Crystal; Symmetry; Case; Method; Remark; Result; lab value
KV₄O₁₀F; Cmc2₁; temperature: 300; HSE06; -; "HSE06 BTE lattice thermal conductivity κL in the best-conducting direction at 300 K 1.62 W/(m·K); mean lattice contribution to the thermal conductivity at 300 K with all elements monoisotopic (Boltzmann equation, HSE06) 1.32 W/(m·K); relative contribution of four-phonon processes to the scattering of heat-carrying modes at 300 K, from the Boltzmann transport equation with HSE06 17.0 %; phonon MFP at 50% of cumulative κL at 300 K from the HSE06 Boltzmann transport equation 2.2 nm; aa component of the lattice thermal conductivity tensor at 300 K (phonon Boltzmann equation, DFT-HSE06) 0.73 W/(m·K); κ_lat along the b axis at 300 K from the phonon Boltzmann equation in HSE06 1.62 W/(m·K)"; -
KTaSe₂; P6₃/mmc; temperature: 300; HSE06; -; "HSE06 BTE lattice thermal conductivity κL in the best-conducting direction at 300 K 10.33 W/(m·K); mean lattice contribution to the thermal conductivity at 300 K with all elements monoisotopic (Boltzmann equation, HSE06) 7.99 W/(m·K); relative contribution of four-phonon processes to the scattering of heat-carrying modes at 300 K, from the Boltzmann transport equation with HSE06 5.7 %; phonon MFP at 50% of cumulative κL at 300 K from the HSE06 Boltzmann transport equation 30.8 nm; aa component of the lattice thermal conductivity tensor at 300 K (phonon Boltzmann equation, DFT-HSE06) 10.33 W/(m·K); κ_lat along the b axis at 300 K from the phonon Boltzmann equation in HSE06 10.33 W/(m·K)"; -
RaNiO₃; P6₃/mmc; temperature: 300; HSE06; -; "HSE06 BTE lattice thermal conductivity κL in the best-conducting direction at 300 K 47.30 W/(m·K); mean lattice contribution to the thermal conductivity at 300 K with all elements monoisotopic (Boltzmann equation, HSE06) 18.58 W/(m·K); relative contribution of four-phonon processes to the scattering of heat-carrying modes at 300 K, from the Boltzmann transport equation with HSE06 15.8 %; phonon MFP at 50% of cumulative κL at 300 K from the HSE06 Boltzmann transport equation 23.4 nm; aa component of the lattice thermal conductivity tensor at 300 K (phonon Boltzmann equation, DFT-HSE06) 1.83 W/(m·K); κ_lat along the b axis at 300 K from the phonon Boltzmann equation in HSE06 1.83 W/(m·K)"; -
GaV₂O₄F; C2/m; temperature: 300; HSE06; without scattering by spins, k-mesh untested; "HSE06 BTE lattice thermal conductivity κL in the best-conducting direction at 300 K 32.69 W/(m·K); mean lattice contribution to the thermal conductivity at 300 K with all elements monoisotopic (Boltzmann equation, HSE06) 17.08 W/(m·K); aa component of the lattice thermal conductivity tensor at 300 K (phonon Boltzmann equation, DFT-HSE06) 9.41 W/(m·K); κ_lat along the b axis at 300 K from the phonon Boltzmann equation in HSE06 32.69 W/(m·K); component of the lattice thermal conductivity tensor along c at 300 K (DFT-HSE06, BTE) 8.71 W/(m·K)"; -
CoAl₅(BO₃)₆; P3̄; temperature: 300; HSE06; -; "HSE06 BTE lattice thermal conductivity κL in the best-conducting direction at 300 K 35.98 W/(m·K); mean lattice contribution to the thermal conductivity at 300 K with all elements monoisotopic (Boltzmann equation, HSE06) 34.32 W/(m·K); relative contribution of four-phonon processes to the scattering of heat-carrying modes at 300 K, from the Boltzmann transport equation with HSE06 2.2 %; phonon MFP at 50% of cumulative κL at 300 K from the HSE06 Boltzmann transport equation 46.4 nm; aa component of the lattice thermal conductivity tensor at 300 K (phonon Boltzmann equation, DFT-HSE06) 35.98 W/(m·K); κ_lat along the b axis at 300 K from the phonon Boltzmann equation in HSE06 35.98 W/(m·K)"; -
Sn2Ge3PI; Fdd2; temperature: 300; HSE06; k-mesh untested; "HSE06 BTE lattice thermal conductivity κL in the best-conducting direction at 300 K 1.42 W/(m·K); mean lattice contribution to the thermal conductivity at 300 K with all elements monoisotopic (Boltzmann equation, HSE06) 1.15 W/(m·K); aa component of the lattice thermal conductivity tensor at 300 K (phonon Boltzmann equation, DFT-HSE06) 1.42 W/(m·K); κ_lat along the b axis at 300 K from the phonon Boltzmann equation in HSE06 1.19 W/(m·K); component of the lattice thermal conductivity tensor along c at 300 K (DFT-HSE06, BTE) 0.78 W/(m·K)"; -
boric oxide; Aea2; temperature: 300; HSE06; -; "HSE06 BTE lattice thermal conductivity κL in the best-conducting direction at 300 K 72.77 W/(m·K); mean lattice contribution to the thermal conductivity at 300 K with all elements monoisotopic (Boltzmann equation, HSE06) 70.81 W/(m·K); relative contribution of four-phonon processes to the scattering of heat-carrying modes at 300 K, from the Boltzmann transport equation with HSE06 8.9 %; phonon MFP at 50% of cumulative κL at 300 K from the HSE06 Boltzmann transport equation 192.5 nm; aa component of the lattice thermal conductivity tensor at 300 K (phonon Boltzmann equation, DFT-HSE06) 63.94 W/(m·K); κ_lat along the b axis at 300 K from the phonon Boltzmann equation in HSE06 72.27 W/(m·K)"; B2O3 (amorphous): thermal conductivity 0.52 W/(m K) (298 K, hot-wire)
MgAl₄SiP₆; C222; temperature: 300; HSE06; -; "HSE06 BTE lattice thermal conductivity κL in the best-conducting direction at 300 K 51.74 W/(m·K); mean lattice contribution to the thermal conductivity at 300 K with all elements monoisotopic (Boltzmann equation, HSE06) 49.33 W/(m·K); relative contribution of four-phonon processes to the scattering of heat-carrying modes at 300 K, from the Boltzmann transport equation with HSE06 7.0 %; phonon MFP at 50% of cumulative κL at 300 K from the HSE06 Boltzmann transport equation 299.8 nm; aa component of the lattice thermal conductivity tensor at 300 K (phonon Boltzmann equation, DFT-HSE06) 42.56 W/(m·K); κ_lat along the b axis at 300 K from the phonon Boltzmann equation in HSE06 51.71 W/(m·K)"; -
beta-cristobalite-type germanium oxide; I4̄2d; temperature: 300; HSE06; -; "HSE06 BTE lattice thermal conductivity κL in the best-conducting direction at 300 K 11.30 W/(m·K); mean lattice contribution to the thermal conductivity at 300 K with all elements monoisotopic (Boltzmann equation, HSE06) 10.32 W/(m·K); relative contribution of four-phonon processes to the scattering of heat-carrying modes at 300 K, from the Boltzmann transport equation with HSE06 42.9 %; phonon MFP at 50% of cumulative κL at 300 K from the HSE06 Boltzmann transport equation 21.8 nm; aa component of the lattice thermal conductivity tensor at 300 K (phonon Boltzmann equation, DFT-HSE06) 11.30 W/(m·K); κ_lat along the b axis at 300 K from the phonon Boltzmann equation in HSE06 11.30 W/(m·K)"; GeO2 (P42/mnm): thermal conductivity 52.9 W/(m K) (film, 1100 nm, along c, 300 K, time-domain thermoreflectance)
B3 zinc(II) oxide; -; temperature: 300; HSE06; -; "HSE06 BTE lattice thermal conductivity κL in the best-conducting direction at 300 K 59.47 W/(m·K); mean lattice contribution to the thermal conductivity at 300 K with all elements monoisotopic (Boltzmann equation, HSE06) 66.68 W/(m·K); relative contribution of four-phonon processes to the scattering of heat-carrying modes at 300 K, from the Boltzmann transport equation with HSE06 11.8 %; phonon MFP at 50% of cumulative κL at 300 K from the HSE06 Boltzmann transport equation 148.0 nm; aa component of the lattice thermal conductivity tensor at 300 K (phonon Boltzmann equation, DFT-HSE06) 59.47 W/(m·K); κ_lat along the b axis at 300 K from the phonon Boltzmann equation in HSE06 59.47 W/(m·K)"; ZnO (wurtzite, P63mc): thermal conductivity 60 W/(m K) (in the basal plane)
CdRh₂S₄; Fd3̄m; temperature: 300, grain: 50; HSE06; -; "HSE06 BTE lattice thermal conductivity κL in the best-conducting direction at 300 K 21.20 W/(m·K); mean lattice contribution to the thermal conductivity at 300 K with all elements monoisotopic (Boltzmann equation, HSE06) 21.78 W/(m·K); relative contribution of four-phonon processes to the scattering of heat-carrying modes at 300 K, from the Boltzmann transport equation with HSE06 6.0 %; phonon MFP at 50% of cumulative κL at 300 K from the HSE06 Boltzmann transport equation 175.0 nm; aa component of the lattice thermal conductivity tensor at 300 K (phonon Boltzmann equation, DFT-HSE06) 21.20 W/(m·K); κ_lat along the b axis at 300 K from the phonon Boltzmann equation in HSE06 21.20 W/(m·K)"; -
gallium antimonate; Cmmm; temperature: 300; HSE06; -; "HSE06 BTE lattice thermal conductivity κL in the best-conducting direction at 300 K 44.54 W/(m·K); mean lattice contribution to the thermal conductivity at 300 K with all elements monoisotopic (Boltzmann equation, HSE06) 33.57 W/(m·K); relative contribution of four-phonon processes to the scattering of heat-carrying modes at 300 K, from the Boltzmann transport equation with HSE06 5.0 %; phonon MFP at 50% of cumulative κL at 300 K from the HSE06 Boltzmann transport equation 63.8 nm; aa component of the lattice thermal conductivity tensor at 300 K (phonon Boltzmann equation, DFT-HSE06) 37.13 W/(m·K); κ_lat along the b axis at 300 K from the phonon Boltzmann equation in HSE06 17.82 W/(m·K)"; -
Si₂AsP; P6̄m2; temperature: 300; HSE06+D3; -; "HSE06 BTE lattice thermal conductivity κL in the best-conducting direction at 300 K 86.78 W/(m·K); mean lattice contribution to the thermal conductivity at 300 K with all elements monoisotopic (Boltzmann equation, HSE06) 60.19 W/(m·K); relative contribution of four-phonon processes to the scattering of heat-carrying modes at 300 K, from the Boltzmann transport equation with HSE06 10.0 %; phonon MFP at 50% of cumulative κL at 300 K from the HSE06 Boltzmann transport equation 167.8 nm; aa component of the lattice thermal conductivity tensor at 300 K (phonon Boltzmann equation, DFT-HSE06) 86.78 W/(m·K); κ_lat along the b axis at 300 K from the phonon Boltzmann equation in HSE06 86.78 W/(m·K)"; -
Cs₃Al₃OSe₄S; P1̄; temperature: 300; HSE06; -; "HSE06 BTE lattice thermal conductivity κL in the best-conducting direction at 300 K 0.69 W/(m·K); mean lattice contribution to the thermal conductivity at 300 K with all elements monoisotopic (Boltzmann equation, HSE06) 0.34 W/(m·K); relative contribution of four-phonon processes to the scattering of heat-carrying modes at 300 K, from the Boltzmann transport equation with HSE06 20.0 %; phonon MFP at 50% of cumulative κL at 300 K from the HSE06 Boltzmann transport equation 2.1 nm; aa component of the lattice thermal conductivity tensor at 300 K (phonon Boltzmann equation, DFT-HSE06) 0.18 W/(m·K); κ_lat along the b axis at 300 K from the phonon Boltzmann equation in HSE06 0.25 W/(m·K)"; -
Cs3Cu5O4; C2/m; temperature: 300; HSE06; -; "HSE06 BTE lattice thermal conductivity κL in the best-conducting direction at 300 K 0.60 W/(m·K); mean lattice contribution to the thermal conductivity at 300 K with all elements monoisotopic (Boltzmann equation, HSE06) 0.41 W/(m·K); relative contribution of four-phonon processes to the scattering of heat-carrying modes at 300 K, from the Boltzmann transport equation with HSE06 27.2 %; phonon MFP at 50% of cumulative κL at 300 K from the HSE06 Boltzmann transport equation 1.4 nm; aa component of the lattice thermal conductivity tensor at 300 K (phonon Boltzmann equation, DFT-HSE06) 0.25 W/(m·K); κ_lat along the b axis at 300 K from the phonon Boltzmann equation in HSE06 0.37 W/(m·K)"; -
Si₂O₃Br₂; R3; temperature: 300; HSE06; -; "HSE06 BTE lattice thermal conductivity κL in the best-conducting direction at 300 K 1.05 W/(m·K); mean lattice contribution to the thermal conductivity at 300 K with all elements monoisotopic (Boltzmann equation, HSE06) 0.98 W/(m·K); relative contribution of four-phonon processes to the scattering of heat-carrying modes at 300 K, from the Boltzmann transport equation with HSE06 22.2 %; phonon MFP at 50% of cumulative κL at 300 K from the HSE06 Boltzmann transport equation 2.7 nm; aa component of the lattice thermal conductivity tensor at 300 K (phonon Boltzmann equation, DFT-HSE06) 1.05 W/(m·K); κ_lat along the b axis at 300 K from the phonon Boltzmann equation in HSE06 1.05 W/(m·K)"; -
orthorhombic zinc germanium dinitride; Pna2₁; temperature: 300; HSE06; -; "HSE06 BTE lattice thermal conductivity κL in the best-conducting direction at 300 K 68.18 W/(m·K); mean lattice contribution to the thermal conductivity at 300 K with all elements monoisotopic (Boltzmann equation, HSE06) 69.74 W/(m·K); relative contribution of four-phonon processes to the scattering of heat-carrying modes at 300 K, from the Boltzmann transport equation with HSE06 3.5 %; phonon MFP at 50% of cumulative κL at 300 K from the HSE06 Boltzmann transport equation 465.7 nm; aa component of the lattice thermal conductivity tensor at 300 K (phonon Boltzmann equation, DFT-HSE06) 62.75 W/(m·K); κ_lat along the b axis at 300 K from the phonon Boltzmann equation in HSE06 63.32 W/(m·K)"; -
Mg₂ZnV₂O₈; Cmce; -; HSE06; -; HSE06 BTE lattice thermal conductivity κL in the best-conducting direction at 300 K 3.65 W/(m·K); -
ζ-vanadia; -; temperature: 300; HSE06; -; "HSE06 BTE lattice thermal conductivity κL in the best-conducting direction at 300 K 6.53 W/(m·K); mean lattice contribution to the thermal conductivity at 300 K with all elements monoisotopic (Boltzmann equation, HSE06) 4.11 W/(m·K); relative contribution of four-phonon processes to the scattering of heat-carrying modes at 300 K, from the Boltzmann transport equation with HSE06 14.6 %; phonon MFP at 50% of cumulative κL at 300 K from the HSE06 Boltzmann transport equation 24.4 nm; aa component of the lattice thermal conductivity tensor at 300 K (phonon Boltzmann equation, DFT-HSE06) 2.56 W/(m·K); κ_lat along the b axis at 300 K from the phonon Boltzmann equation in HSE06 6.53 W/(m·K)"; V2O5 (Pmmn): thermal conductivity 4.4 W/(m K) (298 K)
ZnGa2GeP4; I-4; temperature: 300; HSE06; -; "HSE06 BTE lattice thermal conductivity κL in the best-conducting direction at 300 K 62.30 W/(m·K); mean lattice contribution to the thermal conductivity at 300 K with all elements monoisotopic (Boltzmann equation, HSE06) 66.72 W/(m·K); relative contribution of four-phonon processes to the scattering of heat-carrying modes at 300 K, from the Boltzmann transport equation with HSE06 11.0 %; phonon MFP at 50% of cumulative κL at 300 K from the HSE06 Boltzmann transport equation 654.4 nm; aa component of the lattice thermal conductivity tensor at 300 K (phonon Boltzmann equation, DFT-HSE06) 62.30 W/(m·K); κ_lat along the b axis at 300 K from the phonon Boltzmann equation in HSE06 62.30 W/(m·K)"; -
Ca₂Sn₃O₈; C2/m; -; HSE06; -; HSE06 BTE lattice thermal conductivity κL in the best-conducting direction at 300 K 16.40 W/(m·K); -
half-Heusler HfNiSi; -; temperature: 300; HSE06; -; "HSE06 BTE lattice thermal conductivity κL in the best-conducting direction at 300 K 36.78 W/(m·K); mean lattice contribution to the thermal conductivity at 300 K with all elements monoisotopic (Boltzmann equation, HSE06) 37.31 W/(m·K); relative contribution of four-phonon processes to the scattering of heat-carrying modes at 300 K, from the Boltzmann transport equation with HSE06 3.4 %; phonon MFP at 50% of cumulative κL at 300 K from the HSE06 Boltzmann transport equation 595.9 nm; aa component of the lattice thermal conductivity tensor at 300 K (phonon Boltzmann equation, DFT-HSE06) 36.78 W/(m·K); κ_lat along the b axis at 300 K from the phonon Boltzmann equation in HSE06 36.78 W/(m·K)"; -
pyrite-type stannic oxide; -; temperature: 300; HSE06; -; "HSE06 BTE lattice thermal conductivity κL in the best-conducting direction at 300 K 20.83 W/(m·K); mean lattice contribution to the thermal conductivity at 300 K with all elements monoisotopic (Boltzmann equation, HSE06) 21.56 W/(m·K); relative contribution of four-phonon processes to the scattering of heat-carrying modes at 300 K, from the Boltzmann transport equation with HSE06 2.2 %; phonon MFP at 50% of cumulative κL at 300 K from the HSE06 Boltzmann transport equation 55.2 nm; aa component of the lattice thermal conductivity tensor at 300 K (phonon Boltzmann equation, DFT-HSE06) 20.83 W/(m·K); κ_lat along the b axis at 300 K from the phonon Boltzmann equation in HSE06 20.83 W/(m·K)"; SnO2 (rutile, P42/mnm): thermal conductivity 55 W/(m K) (in the basal plane)
BaSrGe; Pnma; temperature: 300; HSE06; k-mesh untested; "HSE06 BTE lattice thermal conductivity κL in the best-conducting direction at 300 K 1.05 W/(m·K); mean lattice contribution to the thermal conductivity at 300 K with all elements monoisotopic (Boltzmann equation, HSE06) 0.95 W/(m·K); aa component of the lattice thermal conductivity tensor at 300 K (phonon Boltzmann equation, DFT-HSE06) 0.81 W/(m·K); κ_lat along the b axis at 300 K from the phonon Boltzmann equation in HSE06 1.05 W/(m·K); component of the lattice thermal conductivity tensor along c at 300 K (DFT-HSE06, BTE) 0.96 W/(m·K)"; -